DFT results

According to PBE+D3(BJ), a neutral Ge vacancy in tetragonal Ge$_2$CO$_2$ (I$\bar{4}$m2, #119) (25-atom host supercell) has a mean outward shift of the defect site's first shell of neighbours of 0.127 Å and a largest shift of a host atom of 0.442 Å.

At the SevenNet-l3i5 (machine-learned potential) level, a Si atom occupying a Ga lattice site (site 1 of 4) in trigonal indium gallium nitride (InGa$_2$N$_3$) (P3m1, #156) (1 out of 12) shows a substitution energy of -0.72 eV.

According to optB88-vdW, the (0001) surface of ilmenite-type LiNbO3 (R-3) (9.4 Å film) has an electron affinity of 2.96 eV. In the lab, LiNbO3 (R3c) shows an electron affinity of 1.5 eV.

According to HSE06@PBE, monoclinic indium aluminum nitride (InAl$_5$N$_6$) (Cm, #8) has a theoretical widest gap near the Fermi level of 3.742 eV and a theoretical gap between filled and empty levels of 3.742 eV.

At the GGA-PBEsol level, ZnGeO3 (C2/m) shows a density of 5.888 g/cm³, a mean distance to the nearest neighbour of 1.885 Å, a lattice constant a of 11.57 Å, a lattice constant b of 2.974 Å, a lattice constant c of 6.276 Å and a β of the conventional cell of 103.6 °.

According to rSCAN, orthorhombic MgGeCSe (Pmm2, #25) (remark: doubtful) has a hole mass (harmonic mean over directions) of 0.591 m_e.

At the DFT-LDA level, an ilmenite sodium antimonate(11$\bar{2}$0) slab (thickness t = 8.0 Å) shows a theoretical smallest direct gap of 1.899 eV. Experimentally, bulk NaSbO3 (ilmenite, R-3) has a band gap of 3.6 eV.

According to GGA-PBEsol, a N atom occupying an O lattice site (next to 1 Co, 1 Pt and 2 Zn) in monoclinic platinum zinc cobalt oxide (Pt$_2$ZnCoO$_4$) (P2/m, #10) (1 out of 16) has a substitution energy of 2.65 eV.

At the GGA-PBEsol level, an Al atom occupying a Si lattice site (site 1 of 4) in triclinic silica (P1, #1) (1 out of 8) shows a net spin moment of the cell of 1 μB and a largest spin moment on one atom of 0.229 μB.

At the GGA-PBE level, tetragonal scandium vanadium nitride (ScV$_4$N$_5$) (P4/mmm, #123) shows a lattice constant a of 7.104 Å and a lattice constant c of 3.074 Å.

At the GGA-PBEsol level, a rhombohedral ScVNO(11$\bar{2}$0) slab (R3m, #160) (thickness t = 9.0 Å) (remark: doubtful) shows a surface energy of 2.14 J/m².

According to DFT-LDA, orthorhombic SnSeS (Imma, #74) has a theoretical band gap of 0.31 eV. Experiment gives SnSeS (alloy, P-3m1) a band gap of 1.59 eV (nanostructure, diffuse reflectance).

At the GGA-PBE level, Cd3Mn2ZnO6 (Cm) (remark: doubtful) shows a density of states within about 0.4 eV of the Fermi level of 0.172 states/eV per atom and a spin polarisation near the Fermi level of 69.48 %.

At the GGA-PBE level, a neutral O vacancy in tetragonal tin dioxide (P4$_2$/nmc, #137) (Sn-rich limit, 24-atom supercell) shows a formation energy of 0.55 eV.

At the PET-OMAD-S+D3(BJ) (machine-learned potential) level, a freestanding sheet of trigonal ZrSSe (P3m1, #156) (4L) shows a cleavage energy of 0.75 J/m².

At the HSE level, a rock-salt potassium fluoride(0 0 1) slab (thickness t = 10.6 Å) shows a theoretical smallest direct gap of 6.723 eV. In experiments on bulk KF (Fm-3m), the band gap is 10.9 eV.